crystal	functional	atomic volume [A^3/atom]	lab value
InN	GFN1-xTB (tight binding)	17	volume 15.39 Å³/atom (diffraction)